DFT results

niobium trialuminide in Pmm2 by WC -> electronic DOS in a window of about ±0.2 eV centered on the Fermi energy 0.377 states/eV per atom, average band velocity magnitude at E_F 3.885 10⁵ m/s, ΔE relative to Pm3̄m 24.74 meV/atom
TiNi₂Pt in P4/mmm, -3% biaxial strain in the (001) plane by r²SCAN -> average band velocity magnitude at E_F 3.361 10⁵ m/s, strain energy per atom 29.18 meV/atom, ⟨σ_∥⟩ (tension positive) -12.69 GPa
Sc₃CoAg₂ in P4/mmm, +2.25% biaxial strain in the (001) plane by MS0 -> magnetic moment per atom 0.12 μB per atom
WNb₁₀ in C2/m by GGA-PBEsol -> mean atomic volume 17.3 A^3/atom
BaIr₂Ga₅ in Immm, +4.5% shear strain between [001] and [100] by r²SCAN -> average nearest-neighbor distance 2.568 Å, smallest first-neighbour distance of barium 3.524 Å, distance from barium to the furthest atom in its first coordination sphere 4.285 Å
InSnO₃ in P3̄1m by GGA-PBEsol -> bulk modulus 86 GPa
VMnFeMg in F4̄3m by PBEsol+SOC (remark: doubtful) -> magnetic moment per atom 0.49 μB per atom
BeMgGe₂As₄ in I4̄2m by HSE06 -> calculated energy band gap 0.45 eV
CoPt₃Ni₄ in Imm2 by EAM (force field) -> mean atomic volume 12.1 A^3/atom
CsYHgSe₃ in Cmcm, +1.5% uniaxial strain along [010] by PET-OMAD-S+D3(BJ) (machine-learned potential) -> mean atomic volume 28.5 A^3/atom [lab value: unstrained CsYHgSe3 (Cmcm): volume 30.65 Å³/atom (153 K, diffraction)]
CaLaPt2Ni6B2 in P6/mmm by TPSS -> electronic DOS in a window of about ±0.4 eV centered on the Fermi energy 0.458 states/eV per atom
NiAgPd₂In₂ in P3m1, on the lattice of NiAgCu2In2 by r²SCAN -> electronic DOS in a window of about ±0.2 eV centered on the Fermi energy 0.400 states/eV per atom